HSE06 hybrid DFT run on tetragonal Zn2CuCsSe3 in P4_2/mmc finished: ΔHf = -0.83 eV/atom
r2SCAN+rVV10 run on monoclinic ThTl2Cl6 in P2_1/c finished: ρ = 5.02 g/cm3, energy above the convex hull of competing phases = 60 meV per atom, cohesive energy (E_coh) = 4.07 eV/atom
r2SCAN+D4 run on CdWCl6 in P-6m2 finished: ρ = 3.06 g/cm3, energy above the convex hull of competing phases = 182 meV per atom
r2SCAN meta-GGA run on trigonal Be2YEu2Si4 in P-3m1 finished: calculated energy gap = 0.00 eV
DFT (PBE) run on AgBiS2 in R-3m finished: net magnetic moment μ = 0.00 μ_B/atom
r2SCAN+rVV10 run on hexagonal LiTcO4·3H2O in P6_3mc finished: ρ = 2.66 g/cm3, energy above the convex hull of competing phases = -8 meV per atom, cohesive energy (E_coh) = 4.18 eV/atom
DFT (PBE) run on monoclinic diarsenic trioxide (As2O3) in P2_1/c finished: ρ = 3.46 g/cm3, energy above the convex hull of competing phases = 7 meV per atom, cohesive energy (E_coh) = 4.25 eV/atom [measured: As2O3 (phase not stated): density 3870 kg/m³; As2O3 (arsenolite, Fd-3m): cohesive energy 4.1007 eV per atom (0 K)]
r2SCAN meta-GGA run on monoclinic CdPbNa2O4 in C2/m finished: ρ = 6.81 g/cm3, energy above the convex hull of competing phases = 3 meV per atom, cohesive energy (E_coh) = 3.61 eV/atom
r2SCAN meta-GGA run on trigonal Os2SrO6 in P-31m finished: ΔHf = -1.67 eV/atom
DFT (PBE) run on hexagonal Al7Ni5Sc6 in P-6 finished: calculated energy gap = 0.00 eV
r2SCAN meta-GGA run on monoclinic Na11Mn8P9O4 in P2 finished: largest local moment = 3.75 μB, Js = 0.00 T
r2SCAN+rVV10 run on orthorhombic SnMgSrF6 in Cmc2_1 finished: net magnetic moment μ = 0.00 μ_B/atom
r2SCAN meta-GGA run on tetragonal Rh2YSi2 in I4/mmm finished: volume = 16.2 A^3/atom
r2SCAN+rVV10 run on monoclinic thallium oxalate (Tl2C2O4) in P2_1/c finished: volume = 15.2 A^3/atom [measured: volume 15.88 Å³/atom (296 K, diffraction)]
TASK run on tetragonal LaAgOS in P4/nmm finished: calculated TASK band gap indirectness (E_dir − Eg) = 0.00 eV
r2SCAN meta-GGA run on tetragonal Co6P in P4/mmm finished: ρ = 8.20 g/cm3, cohesive energy (E_coh) = 4.57 eV/atom, total density of states (TDOS) at EF = 0.933 per eV per atom
r2SCAN meta-GGA run on NaPtSi in P213 finished: volume = 21.7 A^3/atom
r2SCAN+U run on monoclinic Mo2ZnLi2O5 in Cm finished: ρ = 5.52 g/cm3, energy above the convex hull of competing phases = 17 meV per atom
r2SCAN meta-GGA run on cubic Be4ZrSc in F-43m finished: ρ = 3.68 g/cm3, energy above the convex hull of competing phases = 131 meV per atom, cohesive energy (E_coh) = 4.23 eV/atom, total density of states (TDOS) at EF = 0.71 per eV per atom
r2SCAN meta-GGA run on trigonal Al3Hf2C4 in P3m1 finished: ρ = 7.61 g/cm3, energy above the convex hull of competing phases = 35 meV per atom, cohesive energy (E_coh) = 6.58 eV/atom, total density of states (TDOS) at EF = 0.10 per eV per atom
r2SCAN+rVV10 run on tetragonal Be2CsAs2 in I4/mmm finished: ρ = 4.70 g/cm3, energy above the convex hull of competing phases = 29 meV per atom, cohesive energy (E_coh) = 3.35 eV/atom, total density of states (TDOS) at EF = 0.18 per eV per atom
diffusion Monte Carlo on cohesion (with LDA's fixed nodes) run on orthorhombic BaLiBr3 in Cmcm finished: E_coh (DMC) = 3.72 eV/atom
optB86b-vdW run on tetragonal Th2N2Te in I4/mmm finished: net magnetic moment μ = 0.00 μ_B/atom
r2SCAN meta-GGA run on Rh3B2 in P63/mmc finished: net magnetic moment μ = 0.00 μ_B/atom